Computed values

Compound & Symmetry & System & Method & Atomic volume [Å³ per atom] & lab value \\
\hline
TiRe7 & P2/m & - & PBEsol & 14.7 & - \\
AlBN₂ & P3m1 & -3% biaxial strain in the (0001) plane & r2SCAN & 7.8 & - \\
rock-salt InN & Fm-3m & started as rocksalt & LDA & 12.4 & InN (P63mc): volume 15.39 Å³/atom (diffraction) \\
HfTiB2 & Pmc21 & - & PBE & 11.9 & - \\